Simulation summary

We ran vdW-DF3-opt1 on trigonal Cd3MgSSe3 in P3m1 (-4.5% biaxial strain in the (0001) plane, other dimensions held) and found that its average electron effective mass is 0.11 m_0.

When tetragonal Pd5Ti3 in P4/mmm (+2.4% uniaxial strain along [100]) is calculated with AM05, the near-Fermi-level density of states (DOS, window half-width ≈ 0.2 eV) is 0.733 states/eV per atom.

When Sc2Rh4ZnAl in R-3m is calculated with MS-B86bl (remark: doubtful: it includes the strain energy of another functional's geometry), the E_f is -0.95 eV/atom.

We ran DFT (r2SCAN) on scheelite-type VYO4 in I4_1/a (-1.5% uniaxial strain along [001]) and found that its strain energy per atom is 1.560 meV atom⁻¹ and its uniaxial stress (tension positive) is -2.613 GPa.

Experiment gives SnPbO3 (Fd-3m) a volume of 15.39 Å³/atom (diffraction). When tetragonal SnPbO3 in I4/mcm is calculated with GAM, the mean atomic volume is 14.3 Å³ per atom.

When hexagonal Bi2NiPdLa2 in P-6m2 is calculated with DFT (PBEsol), the E_f is -0.76 eV/atom.

When orthorhombic WTaN2 in Imm2 is calculated with BEEF-vdW, the E_f is -0.54 eV/atom.

When orthorhombic CoLaGe2 in Cmcm is calculated with DFT (r2SCAN), the a-axis length is 4.317 Å, the b is 16.77 Å, the unit-cell edge length c is 4.235 Å, the density is 7.435 g/cm³ and the mean nearest-neighbour distance is 2.542 Å.

When Ni3Au3Ga2 in Pmmm is calculated with r²SCAN+rVV10, the calculated band gap is 0.00 eV.

We ran r²SCAN+D3(BJ) on C8H6N2O2Se4 in P-1 (on the lattice of C8H6N2O2S4) and found that its mean nearest-neighbour distance is 1.318 Å and its first-shell ⟨d⟩ at the Se site is 1.844 Å.

When GaAl4N2P3 in I-4m2 is calculated with DFT (r2SCAN), the a-axis length is 3.577 Å, the unit-cell edge length c is 24.57 Å, the density is 3.154 g/cm³ and the mean nearest-neighbour distance is 2.120 Å.

We ran hybrid DFT (HSE06) on hexagonal Ni3Pt2Y3 in P-62m (remark: doubtful: it includes the strain energy of another functional's geometry) and found that its E_f is -0.81 eV/atom.